Formula	Space group	System	Functional	Average volume per atom [Å³/atom]	observed
L11 CuPt	-	-	PET-OMat-S (machine-learned potential)	13.9	-
orthorhombic ZrCr6Ga2Al4	Immm	-	PBE	14.4	-
hcp silver	P63/mmc	hcp (A3) input geometry	GFN1-xTB (tight binding)	18.9	volume = 17.81 Å³/atom (diffraction)
ceria (CeO2)	Fm-3m	-	PET-OMat-S (machine-learned potential)	13.6	volume = 13.20 Å³/atom (diffraction)
aragonite-type lead carbonate	-	(001) in-plane biaxial strain of +2%	r2SCAN+rVV10	13.1	unstrained PbCO3 (Pnma): volume = 13.50 Å³/atom (diffraction)
Cu2O	Pn-3m	-	RPBE	13.7	volume = 12.96 Å³/atom (diffraction)
Sn5Si3	P-43m	-	GFN1-xTB (tight binding)	29.0	-
In2AlN3	Imm2	-3.6% uniaxial strain along [001]	PBE	14.1	-
orthorhombic PtPdSi2	Pmn21	(100) in-plane biaxial strain of +1.6%	MACE-MPA-0 (machine-learned potential)	15.1	-
orthorhombic Sr2TiPbO6	Amm2	under an applied pressure of 3 GPa	PBE	14.0	-
rhombohedral Au5Al	R32	-	PBEsol	16.6	-
rhombohedral gadolinium oxyfluoride	-	-	CHGNet 0.3.0+D3(BJ) (machine-learned potential)	13.9	-
β-cristobalite silica	I-42d	(001) in-plane biaxial strain of -0.5%	PET-OMAD-S (machine-learned potential)	15.1	unstrained SiO2 (P3221): volume = 12.56 Å³/atom (298 K, diffraction)
tetragonal La2MoSbS2	P-4m2	-	PBE	24.9	-
Nb2TiWO8	Cm	-0.75% uniaxial strain along [001]	SevenNet-0 (machine-learned potential)	14.0	-
trigonal Tl2MnCoCl6	P-3m1	-	PBE	26.3	-